Compound; Symmetry; System; Functional; Remark; Result; lab value
In5AgS4Se4; P-42m; -; GGA-PBEsol; -; "isotropic shear modulus μ (Hill approximation) 14.63 GPa; Young's modulus (Voigt–Reuss–Hill average) 37.74 GPa; C11 45.25 GPa; C12 30.51 GPa; C13 21.70 GPa"; -
AlLiS2; P-4m2; -; r²SCAN; -; formation energy -1.47 eV atom⁻¹; -
In3Ga3AlP7; R3m; -; r²SCAN; -; V/N 22.6 Å^3/atom; -
CaMgAgGa; F-43m; -; GGA-PBEsol; -; "C44 31.67 GPa; polarization-averaged intraband plasma energy 5.829 eV; mean ρ0 × λ over crystal directions 11.32 10⁻¹⁶ Ω m²; Poisson's ratio νH in the Hill approximation 0.315; polycrystalline longitudinal sound velocity 4.071 km s⁻¹; polycrystalline shear wave velocity 2.115 km s⁻¹"; -
Ga2InP2Sb; Cm; -; SOGGA; -; V/N 24.1 Å^3/atom; -
SnLi2Na2O4; C2/m; -; HSE; -; theoretical band-gap energy 3.87 eV; -
SeOF2; P1; at p = 2 GPa; HSE06+D3(BJ); -; theoretical band-gap energy 5.69 eV; -
Ga2AsSb; Cm; uniaxial strain ε = +3% along [100]; r²SCAN; -; "a 14.23 Å; cell length b 4.164 Å; c lattice constant 7.191 Å; D_calc 5.333 g/cc; avg. NN distance rNN 2.521 Å; minimum first-shell distance around Sb 2.621 Å"; -
Sn3Cd2O8; C2/m; -; MACE-MPA-0 (machine-learned potential); -; formation energy -1.63 eV atom⁻¹; -
BiPb2Sr; P4/mmm; (110) biaxial strain, ε = +0.8%; PET-OMat-S (machine-learned potential); -; "E_strain 0.721 meV/atom; average in-plane stress (σxx + σyy)/2 (tensile > 0) 0.432 GPa"; -
Ba2CsF5; I4/mmm; -; WC; -; electron effective mass 0.47 m₀; -
2H-WS2; -; uniaxial strain ε = +3% along [11-20]; HSE06+D3(BJ); -; theoretical Eg (direct) 2.083 eV; WS2 (P63/mmc): smallest direct gap = 1.97 eV (roughly, as the A exciton's energy, at an unstated temperature, by spectroscopic ellipsometry, on exfoliated multilayer flakes)
β-HgS; F-43m; +1% biaxial strain in the (001) plane; optPBE-vdW; -; V/N 27.6 Å^3/atom; unstrained HgS (F-43m): volume = 25.05 Å³/atom (diffraction)
Hg2Cd3S4Te; Imm2; (100) biaxial strain, ε = -1.5%; GW (G₀W₀@r²SCAN); -; theoretical Eg (direct) 0.733 eV; -
CaClI; C2/m; uniaxial strain ε = -3% along [001]; G0W0+BSE; -; "EB of the lowest-lying direct exciton 0.999 eV; lowest bright exciton energy 6.101 eV; refractive index at 589 nm including excitonic effects 1.843"; -
ilmenite-type MnNiO3; R-3; -2% biaxial strain in the (0001) plane; HSE; -; "largest on-site spin moment 2.649 Bohr magnetons; E_strain 10.12 meV/atom; average in-plane stress (σxx + σyy)/2 (tensile > 0) -8.807 GPa"; unstrained MnNiO3 (R-3): ordered moment = 2.2 μB (for Mn, neutron diffraction)
ZrAg2F6; P-31m; -; G0W0+BSE; -; "EB of the lowest-lying direct exciton 1.822 eV; refractive index at 589 nm including excitonic effects 1.622"; -
Ni6Ge2Si; P-62m; -; GGA-PBEsol; -; "a 6.396 Å; c lattice constant 2.870 Å; D_calc 8.585 g/cc; avg. NN distance rNN 2.327 Å"; -
FeMnCo2Sc2Ge4; C222; -; AM05; not the ground state; theoretical band-gap energy 0.00 eV; -
Be5MgS2Te4; P3m1; uniaxial strain ε = +3% along [0001]; TPSSh; -; "theoretical Eg (direct) 1.488 eV; E_strain 7.393 meV/atom; uniaxial tensile stress (negative in compression) 3.716 GPa"; -
Y2TbSi6; R-3m; -; HSE; not the ground state; theoretical band-gap energy 0.00 eV; -
PtV2; Fmmm; -; GGA-PBEsol; -; lowest optical-branch frequency at the BZ center (negative for an imaginary mode) 132.1 cm⁻¹; -
AgLaMg2; F-43m; -; DFT-LDA; -; V/N 22.7 Å^3/atom; -
SnSi3; P-4m2; -; r²SCAN; -; "lowest optical-branch frequency at the BZ center (negative for an imaginary mode) 108.0 cm⁻¹; orientation-averaged phonon thermal conductivity at room temperature 60.77 W/(m·K); 300 K lattice thermal conductivity (LTC) transverse to the c axis 66.98 W/(m·K); Tr(κL)/3 at room temperature with zero isotopic mass variance 68.04 W/(m·K)"; -
In4Al2AsPSb4; C2; at 1 GPa; HSE; -; lowest optical-branch frequency at the BZ center (negative for an imaginary mode) 42.03 cm⁻¹; -
CaBaLi2Sb2; P-3m1; -; HSE; -; V/N 27.9 Å^3/atom; -
AgLiPdY3; I4/mmm; -; GGA-PBEsol; -; V/N 22.5 Å^3/atom; -
Ta2Ba3O8; R-3m; -; MACE-MPA-0 (machine-learned potential); -; V/N 18.4 Å^3/atom; -
Nb3Ta2Ge; R-3m; -; MACE-MPA-0 (machine-learned potential); -; V/N 18.0 Å^3/atom; -
Hf5Si; R32; -; HSE12s; -; density of states within about 0.2 eV of the Fermi energy 0.480 states/eV per atom; -
Ba2GeTe4; P21/m; -; DD-r²SCANH; -; theoretical band-gap energy 1.54 eV; -
SnHgYb; P63mc; (0001) biaxial strain, ε = +1%; MACE-MPA-0 (machine-learned potential); -; "E_strain 2.109 meV/atom; average in-plane stress (σxx + σyy)/2 (tensile > 0) 1.276 GPa"; -